SnMg2GeAs4 (space group I-4) was studied in M06-2X, where its calculated E_g^dir equals 3.620 eV.
Within PBEsol, Al2BP3 (space group P3m1) (+1% [0001] uniaxial strain) (remark: without LO-TO splitting) is found to have a highest Γ-point phonon frequency of 694 1/cm.
Sn2Al3AgCa3 (space group P-62m) was studied in rSCAN (remark: doubtful: it includes the strain energy of another functional's geometry), where its formation enthalpy equals -0.5 eV/atom.
GaTi2 (space group Immm) was studied in r2SCAN, where its lattice constant a equals 2.997 Å, its b lattice parameter equals 3.596 Å, its c lattice constant equals 8.947 Å, its calculated density equals 5.699 g/cm³ and its avg. NN distance r_NN equals 2.757 Å.
Al2RuCu (space group Fm-3m) was studied in HSE06, where its V/N equals 13 Å^3/atom.
MoNbB2 (space group Pmc2_1) was studied in PET-OMat-S (machine-learned potential) (remark: without LO-TO splitting), where its highest Γ-point phonon frequency equals 651 1/cm.
GaYSi2O7 (space group C2) was studied in SCAN (remark: doubtful: it includes the strain energy of another functional's geometry), where its formation enthalpy equals -3.1 eV/atom.
Within r2SCAN+SOC, GaAl3C2O2 (space group Fmm2) (+0.8% [010] uniaxial strain) is found to have a V/N of 11 Å^3/atom.
Ru3HfTaTi (space group P3m1) was studied in r2SCAN, where its DOS near E_F (about ±0.2 eV) equals 0.570 states/eV per atom, its orientationally averaged unscreened plasma frequency equals 4.091 eV, its ħω_p,ab equals 3.927 eV, its bare c-axis plasma frequency ω_p,c equals 4.401 eV, its mean ρ_0 × λ over crystal directions equals 14.77 10⁻¹⁶ Ω m² and its ρλ perpendicular to the c-axis equals 15.74 10⁻¹⁶ Ω m².
CdMg4SSe4 (space group I-4m2) was studied in PET-OMAD-S (machine-learned potential), where its bulk modulus equals 48 GPa.
Al2CuPt3 (space group P4/mmm) (same cell size and shape as Rh3CuAl2) was studied in optB86b-vdW, where its DOS near E_F (about ±0.2 eV) equals 0.377 states/eV per atom.
Pb4CGe3 (space group P-4m2) was studied in PBEsol, where its elastic constant C33 equals 65.51 GPa, its elastic constant C44 equals 25.64 GPa, its polycrystalline Poisson's ratio ν (Hill average) equals 0.333, its polycrystalline P-wave velocity equals 3.061 km s⁻¹, its transverse sound velocity v_t of the polycrystalline aggregate equals 1.533 km s⁻¹ and its elastic Debye temperature θ_D equals 168.6 K.
As measured, As2O3 (P21/c) at ambient pressure has a highest zone-centre phonon of 814 cm⁻¹ (Raman). arsenic trioxide (As2O3) (space group P31c) (5 GPa) was studied in r2SCAN (remark: without LO-TO splitting), where its highest Γ-point phonon frequency equals 766 1/cm.
Within PBEsol, AlCuPtTi (space group F-43m) is found to have a DOS near E_F (about ±0.2 eV) of 0.395 states/eV per atom, an avg. Fermi velocity v_F of 2.594 10⁵ m/s, a Voigt–Reuss–Hill shear modulus of 45.09 GPa, a Young's modulus (Voigt–Reuss–Hill average) of 124.8 GPa, an elastic constant C11 of 195.6 GPa and an elastic constant C12 of 171.4 GPa.
Within HISS, PtNiMnSc (space group F-43m) is found to have a DOS near E_F (about ±0.2 eV) of 0.210 states/eV per atom, a spin polarization near E_F of 83.43 % and a maximum local spin moment of 4.505 Bohr magnetons.
wurtzite aluminum nitride (space group P6_3mc) ((10-10) biaxial strain, ε = -3.6%) was studied in PBEsol, where its E_strain equals 34.64 meV atom⁻¹ and its direction-averaged in-plane stress σ_ip (positive for tension) equals -14.90 GPa.
Within PET-OMAD-S (machine-learned potential), Mg4Ca2Te3S3 (space group C2/m) is found to have a Voigt–Reuss–Hill shear modulus of 26.44 GPa, a Young's modulus (Voigt–Reuss–Hill average) of 65.38 GPa, a highest Γ-point phonon frequency of the simulation cell of 313.4 1/cm, an energy of mixing ΔE_mix (reference states: CaMg2S3 and CaMg2Te3, both in space group P-3m1) of 83.41 meV atom⁻¹, a polycrystalline Poisson's ratio ν (Hill average) of 0.237 and a polycrystalline P-wave velocity of 4.449 km s⁻¹.
Hf4BN3 (space group Pm-3m) was studied in PBEsol, where its V/N equals 12 Å^3/atom.
Zr3ScAg4 (space group I4mm) was studied in r2SCAN (remark: without LO-TO splitting), where its highest Γ-point phonon frequency equals 231 1/cm.
Within PET-OMat-S (machine-learned potential), FePbF6 (space group R-3) (on the lattice of FeSnF6) is found to have a frequency of the lowest Γ-point optical mode (negative values denote imaginary frequencies) of 86.54 1/cm.
Within GAM, CuAsN2 (space group I-42d) is found to have a frequency of the lowest Γ-point optical mode (negative values denote imaginary frequencies) of 88.02 1/cm.
Within r2SCAN, TiVSiC3 (space group P3m1) (6 GPa) is found to have a lattice constant a of 3.132 Å, a c lattice constant of 7.952 Å, a calculated density of 4.006 g/cm³, an avg. NN distance r_NN of 1.907 Å, a min. Ti–1NN distance of 1.986 Å and a longest Ti bond length in the first coordination shell of 2.085 Å.
Within PBEsol, AgPdHf2 (space group P4/mmm) (remark: without LO-TO splitting) is found to have a highest Γ-point phonon frequency of 135 1/cm.
Within BEEF-vdW, Pd3ScZn2 (space group P4/mmm) is found to have a frequency of the lowest Γ-point optical mode (negative values denote imaginary frequencies) of 77.40 1/cm.
Experiment gives TaNO (P21/c) a volume of 10.76 Å³/atom (diffraction). Within optB88-vdW, anatase-type TaNO is found to have a V/N of 13 Å^3/atom.
Within TM, CdNa2O2 (space group I4/mmm) (remark: doubtful) is found to have a reciprocal of the direction-averaged inverse hole effective mass of 1.711 m0.
NiFeSb (space group P-62m) was studied in HSE06 (remark: not the ground state), where its calculated band gap equals 0.0 eV.
GaAlBaSe4 (space group Ama2) (+3% [001] uniaxial strain) was studied in r2SCAN (remark: without LO-TO splitting), where its highest Γ-point phonon frequency equals 382 1/cm.
Within PBEsol, SrBaLi2P2 (space group Imm2) (remark: doubtful: differences from other cells or methods may come from unequal k-meshes, smearings or other settings) is found to have a linear CTE α_avg (300 K) of 13.89 ×10⁻⁶ K⁻¹ and a heat-capacity-weighted average of the mode Grüneisen parameters at 300 K of 1.147.
In the lab, TlBr (Pm-3m) shows a zone-centre TO phonon of 43 cm⁻¹ (infrared reflectivity oscillator fit). Within r2SCAN, rock-salt thallium bromide (remark: without LO-TO splitting) is found to have a highest Γ-point phonon frequency of 56 1/cm.
Within PET-MAD-S 1.6 (machine-learned potential), Ta3Ge4Si2 (space group C222) is found to have a bulk modulus of 148 GPa.
tetragonal platinum(II) sulfide ((100) plane strained biaxially by -4.5%, remaining dimensions unchanged) was studied in GFN1-xTB (tight binding), where its E_strain equals 90.07 meV atom⁻¹ and its direction-averaged in-plane stress σ_ip (positive for tension) equals -19.29 GPa.